Simulation summary

When AgTlTe (P4/nmm) is calculated with PET-OMat-S (machine-learned potential), the energy relative to the Pnma phase is 0.98 meV atom⁻¹. When LiZnGe (F-43m) is calculated with rev-vdW-DF2, the average DOS within approximately ±0.2 eV of the Fermi level is 0.385 states/eV per atom and the Fermi velocity averaged over the Fermi surface is 10.41 10⁵ m/s. When Na2TiTeO6 (R-3) is calculated with CAM-B3LYP+SOC, the lowest q = 0 optical phonon frequency ν_opt (minus sign if imaginary) is 74.18 cm⁻¹. We ran MACE-MPA-0 (machine-learned potential) on Na2TlInBr4 (P2/m) (uniaxial strain ε = -1.5% along [100]) (remark: without LO-TO splitting) and found that its ω_max(Γ) is 143 cm⁻¹. We ran r2SCAN on CaPtMnSi2 (I-4m2) and found that its theoretical density is 6.670 g/cc, its avg. NN distance rNN is 2.576 angstrom, its lattice parameter a is 4.104 angstrom, its c-axis length is 10.24 angstrom and its mean distance d_avg of the 4 nearest atoms from the Pt site is 2.458 angstrom. We ran r2SCAN on SrSnO3 (Imma) (+6.75% shear strain between [001] and [100]) and found that its avg. NN distance rNN is 2.151 angstrom, its shortest center-to-vertex distance in the Sr coordination polyhedron is 2.568 angstrom and its first-shell Sr bond distance (max.) is 2.749 angstrom. When RbNaCdO2 (C2/m) is calculated with HSE06 (remark: without LO-TO splitting), the ω_max(Γ) is 474 cm⁻¹. We ran SevenNet-l3i5 (machine-learned potential) on SrMgGa2 (R3m) and found that its cell volume per atom is 26.6 Å³/atom. When PtZn2Ga (P6_3/mmc) is calculated with PET-OMat-S (machine-learned potential), the C44 is 28.41 GPa, the Poisson's ratio (Hill) is 0.349, the isotropic aggregate VP is 4.018 km s⁻¹, the isotropic aggregate VS is 1.933 km s⁻¹ and the Debye temperature derived from elastic moduli is 255.6 K. We ran PET-OMAD-S (machine-learned potential) on AuAg5 (P4/mmm) and found that its heat of formation is -0.02 eV atom⁻¹. We ran HSE06 on Heusler FeCo2Ga (uniaxial strain ε = +0.75% along [111]) and found that its calculated VBM–CBM gap is 0.00 eV. Experiment gives unstrained FeCo2Ga (Fm-3m) a band gap of 0 eV (metallic, no gap). When Ta2MoAlN2 (P4/nmm) is calculated with PBEsol, the B0 is 250 GPa. We ran PET-OMAD-S (machine-learned potential) on CaSrSb (I4/mmm) (remark: without LO-TO splitting) and found that its ω_max(Γ) is 185 cm⁻¹. When VZnBr4 (C2/m) is calculated with r2SCAN0 (remark: not the ground state), the maximum atom-resolved spin moment is 2.721 μB. We ran r2SCAN on RbMgInBr6 (P312) and found that its electron effective mass m* is 0.68 mₑ. We ran LDA on ScBi3Se4Cl4 (Cm) (remark: doubtful: it includes the strain energy of another functional's geometry) and found that its excess enthalpy over a mechanical mixture of P63mc BiSeCl and P63mc ScSeCl is 1.186 meV atom⁻¹.